{"formula": "cubic Ca₃AsCl₃", "sg": "Pm3̄m, no. 221", "xc": "PET-MAD-S 1.6 (machine-learned potential)", "longitudinal sound velocity vl (polycrystalline) [km s⁻¹]": 5.382, "polycrystalline transverse sound velocity [km s⁻¹]": 3.247, "elastic-constant Debye temperature TD [K]": 355.7}
{"formula": "In3P2As", "sg": "Pmn21", "xc": "PET-MAD-S 1.6 (machine-learned potential)", "longitudinal sound velocity vl (polycrystalline) [km s⁻¹]": 4.444, "polycrystalline transverse sound velocity [km s⁻¹]": 2.365, "elastic-constant Debye temperature TD [K]": 263.6}
{"formula": "Heusler TaRu₂Al", "xc": "optB88-vdW", "longitudinal sound velocity vl (polycrystalline) [km s⁻¹]": 6.001, "polycrystalline transverse sound velocity [km s⁻¹]": 3.345, "elastic-constant Debye temperature TD [K]": 452.0}
{"formula": "cubic Ag₈SeS₃", "sg": "Pm3̄m, no. 221", "xc": "DFT-PBE", "remark": "doubtful", "longitudinal sound velocity vl (polycrystalline) [km s⁻¹]": 3.235, "polycrystalline transverse sound velocity [km s⁻¹]": 1.034, "elastic-constant Debye temperature TD [K]": 127.7}
{"formula": "rock-salt YN", "sg": "Fm-3m", "xc": "DFT-PBEsol", "longitudinal sound velocity vl (polycrystalline) [km s⁻¹]": 7.576, "polycrystalline transverse sound velocity [km s⁻¹]": 4.645, "elastic-constant Debye temperature TD [K]": 628.8}
{"formula": "cubic HfRu", "sg": "Pm3̄m, no. 221", "case": "in the unit cell of HfCo", "xc": "DFT-PBEsol", "longitudinal sound velocity vl (polycrystalline) [km s⁻¹]": 5.630, "polycrystalline transverse sound velocity [km s⁻¹]": 2.934, "elastic-constant Debye temperature TD [K]": 396.6}
{"formula": "cubic elemental iron", "sg": "Fm3̄m, no. 225", "xc": "MACE-MPA-0 (machine-learned potential)", "longitudinal sound velocity vl (polycrystalline) [km s⁻¹]": 4.272, "polycrystalline transverse sound velocity [km s⁻¹]": 2.898, "elastic-constant Debye temperature TD [K]": 432.5, "lab value": "Fe (Im-3m): transverse speed of sound 3.2 km/s (isotropic average); Fe (bcc, Im-3m): longitudinal speed of sound 5800 m/s; Fe (phase not stated): Debye temperature 453 K (32 to 95 K, calorimetric, fit over the temperature range)"}
{"formula": "wurtzite SiGe", "sg": "P6₃mc, no. 186", "xc": "DFT-PBEsol", "longitudinal sound velocity vl (polycrystalline) [km s⁻¹]": 6.317, "polycrystalline transverse sound velocity [km s⁻¹]": 3.801, "elastic-constant Debye temperature TD [K]": 452.3}
{"formula": "antifluorite dipotassium telluride", "xc": "PET-OMat-S (machine-learned potential)", "longitudinal sound velocity vl (polycrystalline) [km s⁻¹]": 2.998, "polycrystalline transverse sound velocity [km s⁻¹]": 1.670, "elastic-constant Debye temperature TD [K]": 153.9}
{"formula": "cubic barium zirconium oxide", "case": "relaxed from Pm-3m", "xc": "MACE-MPA-0 (machine-learned potential)", "longitudinal sound velocity vl (polycrystalline) [km s⁻¹]": 6.654, "polycrystalline transverse sound velocity [km s⁻¹]": 3.789, "elastic-constant Debye temperature TD [K]": 503.7, "lab value": "Debye temperature 544 K (from elastic constants, ultrasonic pulse echo)"}
{"formula": "B3 aluminum monophosphide", "case": "in the unit cell of GaP", "xc": "SevenNet-0 (machine-learned potential)", "longitudinal sound velocity vl (polycrystalline) [km s⁻¹]": 7.417, "polycrystalline transverse sound velocity [km s⁻¹]": 3.667, "elastic-constant Debye temperature TD [K]": 445.1, "lab value": "unstrained AlP (F-43m): Debye temperature 687 K (300 K)"}
{"formula": "L12 Co₃Pt", "xc": "EAM (force field)", "longitudinal sound velocity vl (polycrystalline) [km s⁻¹]": 4.523, "polycrystalline transverse sound velocity [km s⁻¹]": 2.049, "elastic-constant Debye temperature TD [K]": 301.6}
{"formula": "HgTe", "sg": "F-43m", "xc": "DFT-PBEsol", "longitudinal sound velocity vl (polycrystalline) [km s⁻¹]": 2.801, "polycrystalline transverse sound velocity [km s⁻¹]": 1.344, "elastic-constant Debye temperature TD [K]": 137.9, "lab value": "longitudinal speed of sound 2.76 km/s (298 K), Debye temperature 141 K (from elastic constants, from ultrasonic elastic constants)"}
{"formula": "rocksalt barium monoselenide", "xc": "MACE-MPA-0+D3(BJ) (machine-learned potential)", "longitudinal sound velocity vl (polycrystalline) [km s⁻¹]": 3.914, "polycrystalline transverse sound velocity [km s⁻¹]": 2.224, "elastic-constant Debye temperature TD [K]": 223.0}
{"formula": "orthorhombic InGaAlP₃", "sg": "Imm2, no. 44", "xc": "DFT-PBE", "longitudinal sound velocity vl (polycrystalline) [km s⁻¹]": 5.852, "polycrystalline transverse sound velocity [km s⁻¹]": 3.342, "elastic-constant Debye temperature TD [K]": 391.1}
{"formula": "cubic MnFeCo₆", "sg": "Fm3̄m, no. 225", "xc": "SevenNet-l3i5 (machine-learned potential)", "longitudinal sound velocity vl (polycrystalline) [km s⁻¹]": 5.209, "polycrystalline transverse sound velocity [km s⁻¹]": 2.879, "elastic-constant Debye temperature TD [K]": 429.7}
{"formula": "cubic LaCaAlTiO₆", "sg": "F4̄3m, no. 216", "xc": "SevenNet-0 (machine-learned potential)", "longitudinal sound velocity vl (polycrystalline) [km s⁻¹]": 7.866, "polycrystalline transverse sound velocity [km s⁻¹]": 4.421, "elastic-constant Debye temperature TD [K]": 651.5}
{"formula": "CsCl-type iron monoaluminide", "xc": "EAM (force field)", "longitudinal sound velocity vl (polycrystalline) [km s⁻¹]": 5.062, "polycrystalline transverse sound velocity [km s⁻¹]": 2.744, "elastic-constant Debye temperature TD [K]": 383.3}
{"formula": "cubic Mg₃Y₂P₄", "sg": "P4̄3m, no. 215", "xc": "MACE-MPA-0 (machine-learned potential)", "longitudinal sound velocity vl (polycrystalline) [km s⁻¹]": 5.550, "polycrystalline transverse sound velocity [km s⁻¹]": 2.405, "elastic-constant Debye temperature TD [K]": 271.6}
{"formula": "beta-cobalt monoaluminide", "case": "in the unit cell of CoFe", "xc": "PET-OMat-S (machine-learned potential)", "longitudinal sound velocity vl (polycrystalline) [km s⁻¹]": 7.226, "polycrystalline transverse sound velocity [km s⁻¹]": 4.117, "elastic-constant Debye temperature TD [K]": 604.0, "lab value": "unstrained CoAl (Pm-3m): Debye temperature 630 K (calorimetric, adiabatic low-temperature calorimetry)"}
{"formula": "iridium", "xc": "CHGNet 0.3.0 (machine-learned potential)", "longitudinal sound velocity vl (polycrystalline) [km s⁻¹]": 4.545, "polycrystalline transverse sound velocity [km s⁻¹]": 1.866, "elastic-constant Debye temperature TD [K]": 257.5, "lab value": "longitudinal speed of sound 5.416 km/s (cubic, 0 K), transverse speed of sound 3050 m/s (fcc), Debye temperature 425 K (fcc, 0 K)"}
{"formula": "NaTl-type lithium aluminide", "xc": "PET-MAD-S 1.6 (machine-learned potential)", "longitudinal sound velocity vl (polycrystalline) [km s⁻¹]": 7.389, "polycrystalline transverse sound velocity [km s⁻¹]": 4.639, "elastic-constant Debye temperature TD [K]": 604.8}
{"formula": "rocksalt stannous sulfide", "xc": "DFT (LDA)", "longitudinal sound velocity vl (polycrystalline) [km s⁻¹]": 4.539, "polycrystalline transverse sound velocity [km s⁻¹]": 2.556, "elastic-constant Debye temperature TD [K]": 297.8, "lab value": "SnS (Pnma): longitudinal speed of sound 3715 m/s (ultrasonic pulse echo), transverse speed of sound 1701 m/s (ultrasonic pulse echo), Debye temperature 198 K (from elastic constants, ultrasonic pulse echo)"}
{"formula": "cubic rubidium fluoride", "sg": "Fm3̄m, no. 225", "xc": "DFT (LDA)", "longitudinal sound velocity vl (polycrystalline) [km s⁻¹]": 3.772, "polycrystalline transverse sound velocity [km s⁻¹]": 1.973, "elastic-constant Debye temperature TD [K]": 240.6, "lab value": "longitudinal speed of sound 3.42 km/s (rock salt, polycrystal), transverse speed of sound 1.82 km/s (rock salt, polycrystal), Debye temperature 222 K (rocksalt, from elastic constants, zero-temperature value from experimental elastic constants)"}